DFT results

When In$_4$N$_2$AsSb (space group Pmm2, no. 25) is calculated with PBEsol, the electronic density of states near the Fermi level (within about 0.2 eV) is 0.242 states/eV per atom, the G$_H$ is 20.54 GPa, the Young's modulus E in the Hill approximation is 56.51 GPa, the Poisson's ratio (Hill) is 0.376, the theoretical Vickers hardness (H$_v$, empirical model) is 3.101 GPa and the polycrystalline longitudinal elastic wave velocity v$_l$ is 4.026 km/s.
When AlNiHf$_2$ (space group Pmm2, no. 25) is calculated with r2SCAN, the electronic density of states near the Fermi level (within about 0.2 eV) is 0.807 states/eV per atom and the mean Fermi speed is 2.479 10⁵ m/s.
When Au$_2$MoMg (space group P4/mmm, no. 123) (keeping the MgMoIr$_2$ lattice) is calculated with v2-sregTM, the electronic density of states near the Fermi level (within about 0.2 eV) is 0.420 states/eV per atom and the mean Fermi speed is 5.754 10⁵ m/s.
When ZnCa$_4$ (space group I4/m, no. 87) (keeping the Sr$_4$Zn lattice) is calculated with HSE06, the electronic density of states near the Fermi level (within about 0.2 eV) is 0.927 states/eV per atom.
We ran r2SCAN on Au$_3$WMg$_2$ (space group P4/mmm, no. 123) and found that its electronic density of states near the Fermi level (within about 0.2 eV) is 0.419 states/eV per atom, its Drude plasma energy ħω_p averaged over directions is 6.004 eV, its in-plane Drude plasma frequency is 6.705 eV, its free-carrier plasma energy in the c direction is 4.271 eV, its product of resistivity and electron mean free path, averaged over directions is 11.06 10⁻¹⁶ Ω m² and its in-plane ρ$_0$ × λ (⊥ c) is 9.501 10⁻¹⁶ Ω m².
We ran HSE06 on Ni$_2$FeTe$_4$ (space group C2/m, no. 12) and found that its electronic density of states near the Fermi level (within about 0.2 eV) is 0.346 states/eV per atom.
We ran vdW-DF3-opt1 on Pt$_2$Si (space group Fm$\bar{3}$m, no. 225) and found that its electronic density of states near the Fermi level (within about 0.2 eV) is 0.573 states/eV per atom and its mean Fermi speed is 5.107 10⁵ m/s.
When CdCu$_4$Sc (space group F$\bar{4}$3m, no. 216) (keeping the ScCu$_4$In lattice) is calculated with r2SCAN, the electronic density of states near the Fermi level (within about 0.2 eV) is 0.477 states/eV per atom.
We ran optPBE-vdW on Sc$_4$CdC$_2$S (space group P$\bar{6}$m2, no. 187) (keeping the MgSc$_4$C$_2$S lattice) and found that its electronic density of states near the Fermi level (within about 0.2 eV) is 0.577 states/eV per atom.
We ran LDA on Pd$_7$Ir (space group Fm$\bar{3}$m, no. 225) (remark: doubtful) and found that its electronic density of states near the Fermi level (within about 0.2 eV) is 1.759 states/eV per atom.
When Al$_3$CuAg$_2$ (space group P$\bar{3}$m1, no. 164) is calculated with PBEsol, the electronic density of states near the Fermi level (within about 0.2 eV) is 0.369 states/eV per atom, the Drude plasma energy ħω_p averaged over directions is 7.060 eV, the in-plane Drude plasma frequency is 7.161 eV, the free-carrier plasma energy in the c direction is 6.852 eV, the product of resistivity and electron mean free path, averaged over directions is 9.296 10⁻¹⁶ Ω m² and the in-plane ρ$_0$ × λ (⊥ c) is 9.049 10⁻¹⁶ Ω m².
When B2 FeCo is calculated with LAK, the electronic density of states near the Fermi level (within about 0.2 eV) is 0.290 states/eV per atom, the mean Fermi speed is 7.551 10⁵ m/s, the spin polarization ratio near the Fermi energy is -12.30 % and the largest local spin magnetic moment μ$_{spin}$ is 3.098 Bohr magnetons. In experiments on it, the ordered moment is 3 μB (CuZn type, for Fe, ordered state).
When Co$_2$MnMg (space group P4/mmm, no. 123) ((001) in-plane biaxial strain of -2.25%) is calculated with r²SCAN+rVV10, the electronic density of states near the Fermi level (within about 0.2 eV) is 0.757 states/eV per atom, the mean Fermi speed is 2.608 10⁵ m/s, the spin polarization ratio near the Fermi energy is 10.63 %, the largest local spin magnetic moment μ$_{spin}$ is 2.493 Bohr magnetons, the energy relative to the unstrained structure is 9.218 meV per atom and the average in-plane stress (tensile positive) is -5.439 GPa.
We ran HSE06+D3(BJ) on PtTaSe$_3$Te (space group Cm, no. 8) ((100)-plane biaxial strain: -3.6%, cell clamped out of plane) and found that its electronic density of states near the Fermi level (within about 0.2 eV) is 0.398 states/eV per atom, its energy relative to the unstrained structure is 34.33 meV per atom and its average in-plane stress (tensile positive) is -7.582 GPa.
When WPbF$_6$ (space group R$\bar{3}$, no. 148) is calculated with LDA+U+SOC, the electronic density of states near the Fermi level (within about 0.2 eV) is 1.182 states/eV per atom.
When Sc$_2$SbBi (space group P6$_3$/mmc, no. 194) ((0001)-plane biaxial strain: +1.5%, cell clamped out of plane) is calculated with rSCAN, the electronic density of states near the Fermi level (within about 0.2 eV) is 0.188 states/eV per atom.
We ran PBEsol on ZnAu$_3$W$_2$ (space group P4/mmm, no. 123) and found that its electronic density of states near the Fermi level (within about 0.2 eV) is 0.581 states/eV per atom, its G$_H$ is 56.93 GPa, its Young's modulus E in the Hill approximation is 156.8 GPa, its elastic constant C$_{11}$ is 301.2 GPa, its elastic constant C$_{12}$ is 166.3 GPa and its elastic constant C$_{13}$ is 183.5 GPa.
When AuBa (space group R$\bar{3}$m, no. 166) is calculated with LAK (remark: doubtful), the electronic density of states near the Fermi level (within about 0.2 eV) is 0.485 states/eV per atom and the mean Fermi speed is 4.089 10⁵ m/s.
When δ′-NbN (space group P63/mmc) (at 2.5 GPa) is calculated with r2SCAN, the electronic density of states near the Fermi level (within about 0.2 eV) is 0.178 states/eV per atom, the mean Fermi speed is 4.624 10⁵ m/s, the G$_H$ is 218.6 GPa, the Young's modulus E in the Hill approximation is 541.5 GPa, the elastic constant C$_{11}$ is 636.2 GPa and the elastic constant C$_{12}$ is 231.0 GPa. Experiment gives NbN (hexagonal epsilon, P63/mmc) at ambient pressure a shear modulus of 201 GPa (ceramic, 300 K, ultrasonic measurements). Experiment gives NbN (ε, hexagonal, P63/mmc) at ambient pressure a Young's modulus of 480 GPa.
When MgScS2 (space group R-3m) is calculated with AM05, the electronic density of states near the Fermi level (within about 0.2 eV) is 0.417 states/eV per atom and the mean Fermi speed is 4.675 10⁵ m/s.
We ran r2SCAN on Nb4Au3 (space group P6/mmm) (remark: doubtful) and found that its electronic density of states near the Fermi level (within about 0.2 eV) is 0.906 states/eV per atom.
When InCuZr (space group P6$_3$mc, no. 186) (keeping the ZrAuIn lattice) is calculated with vdW-DF3-opt2, the electronic density of states near the Fermi level (within about 0.2 eV) is 0.466 states/eV per atom.
When Ru$_2$MoWTa$_4$ (space group Amm2, no. 38) is calculated with HSE12s+SOC, the electronic density of states near the Fermi level (within about 0.2 eV) is 0.207 states/eV per atom.
We ran r2SCAN on SnCu$_2$Ag (space group Ama2, no. 40) and found that its electronic density of states near the Fermi level (within about 0.2 eV) is 0.254 states/eV per atom.
We ran optB88-vdW on Al$_6$RhTi (space group P4/mmm, no. 123) and found that its electronic density of states near the Fermi level (within about 0.2 eV) is 0.276 states/eV per atom.
When TiAlH6 (space group R-3) (on the lattice of CrAlH6) is calculated with r2SCAN (remark: doubtful: the run may have ended in a false, metastable or unconverged electronic or spin state), the electronic density of states near the Fermi level (within about 0.2 eV) is 0.385 states/eV per atom.
When PtV$_3$N (space group Pm$\bar{3}$m, no. 221) is calculated with HSE06, the electronic density of states near the Fermi level (within about 0.2 eV) is 0.723 states/eV per atom, the G$_H$ is 106.8 GPa, the Young's modulus E in the Hill approximation is 285.0 GPa, the elastic constant C$_{11}$ is 419.3 GPa, the elastic constant C$_{12}$ is 220.2 GPa and the elastic constant C$_{44}$ is 112.0 GPa.
We ran LDA on MgZn8 (space group I4/mmm) and found that its electronic density of states near the Fermi level (within about 0.2 eV) is 0.270 states/eV per atom.
We ran r2SCAN on CoGe (space group Pnma, no. 62) and found that its electronic density of states near the Fermi level (within about 0.2 eV) is 0.762 states/eV per atom.
We ran AM05 on MgAu$_2$ZnSn (space group P3m1, trigonal) (remark: doubtful) and found that its electronic density of states near the Fermi level (within about 0.2 eV) is 0.265 states/eV per atom.
We ran TPSS on Mo$_3$W$_2$Nb$_4$ (space group P$\bar{3}$m1, no. 164) and found that its electronic density of states near the Fermi level (within about 0.2 eV) is 0.528 states/eV per atom.
When PbTiZrN$_2$ (space group Cmcm, no. 63) is calculated with PBEsol+SOC, the electronic density of states near the Fermi level (within about 0.2 eV) is 0.324 states/eV per atom.